According to DFT (r2SCAN), Zr2InC MAX phase (space group P63/mmc) (-2% uniaxial strain along [0001]) has a density of states N(E) averaged over approximately E$_{F}$ ± 0.2 eV of 0.277 states/eV per atom.
At the hybrid DFT (HSE06) level, ordered Sn$_{0.2}$Si$_{0.8}$C (space group I-4m2, no. 119) (sheared by +3.6% between the [100] and [001] axes) shows a calculated E$_{g}$ (direct) of 2.072 eV.
At the vdW-DF level, AuCuIn$_{2}$O$_{4}$ (space group C2/m, no. 12) (uniaxial strain ∥ [100]: -2.4%) shows an electron effective mass m* of 0.54 m_0.
According to DFT (LDA), CoAuInBi (space group Pmn2$_{1}$, no. 31) (sheared by +1.5% between the [001] and [010] axes) has a density of states N(E) averaged over approximately E$_{F}$ ± 0.2 eV of 0.630 states/eV per atom.
At the SevenNet-l3i5 (machine-learned potential) level, Cs$_{2}$PbSnBr$_{6}$ (space group P4/mmm, no. 123) (P4/mmm ordering, 67% unlike pairs) shows a ΔE relative to the Fm-3m configuration of -0.157 meV atom⁻¹.
According to DFT-PBE, AlB$_{5}$P$_{6}$ (space group P-62m, no. 189) (at a pressure of 4 GPa) (remark: doubtful) has a density of states N(E) averaged over approximately E$_{F}$ ± 0.4 eV of 0.101 states/eV per atom.
At the SevenNet-l3i5 (machine-learned potential) level, NbO$_{2}$ (space group Pa-3, no. 205) (in the RuO$_{2}$ lattice) shows a single-crystal elastic constant C11 of 412.6 GPa, a single-crystal elastic constant C12 of 405.0 GPa and a single-crystal elastic constant C44 of -2.18 GPa.
According to AM05, Ti$_{4}$Co$_{7}$Si$_{6}$ (space group Im-3m, no. 229) (in the Ti$_{4}$Co$_{7}$Ge$_{6}$ lattice) has a density of states N(E) averaged over approximately E$_{F}$ ± 0.4 eV of 0.519 states/eV per atom.
At the r2SCAN+D3(BJ) level, ordered GaTe$_{0.5}$Se$_{0.5}$ (space group R3m, no. 160) shows a formation energy of -0.5 eV per atom.
At the DFT-PBE level, TiZrSi2O8 (space group I-4m2) (on the lattice of HfZrSi2O8) shows a calculated E$_{g}$ (direct) of 2.343 eV.
According to DFT-PBE, half-Heusler NbCoSn ((001) in-plane biaxial strain of +1.5%) has a volume of 18 Å^3/atom. Measurements on unstrained NbCoSn (F-43m) find a volume of 17.53 Å³/atom (diffraction).
At the PET-OMat-S (machine-learned potential) level, Ag$_{3}$In (space group P-3m1, no. 164) ((0001) in-plane biaxial strain of -2.4%) shows an E$_{strained}$ − E$_{unstrained}$ of 9.866 meV atom⁻¹ and a mean in-plane stress σ$_{∥}$ (positive = tensile) of -2.154 GPa.
At the MACE-MPA-0 (machine-learned potential) level, Al$_{4}$P$_{2}$AsSb (space group P-42m, no. 111) (uniaxial strain ∥ [110]: -2.4%) shows a minimum optical phonon frequency ω$_{min}$ at the Γ point (imaginary modes negative) of 86.77 cm-1.
According to DFT-PBEsol, MnO (space group R-3m, no. 166) has a maximum phonon frequency at Γ (simulation cell) of 433.1 cm-1 and a largest single-site spin moment (m$_{max}$) of 4.263 Bohr magnetons. When it is measured, the ordered moment is 4.7 μB (NaCl type, rhombohedrally distorted, for Mn).
At the DFT-PBE level, Pb4S3Se (space group R-3m) (-2.4% uniaxial strain along [0001]) shows a mean transverse strain ε$_{trans}$ of 0.815 %.
At the DFT-PBE level, NbC (space group P63/mmc) shows a volume of 12 Å^3/atom. Experimentally, NbC (Fm-3m) has a volume of 11.16 Å³/atom (diffraction).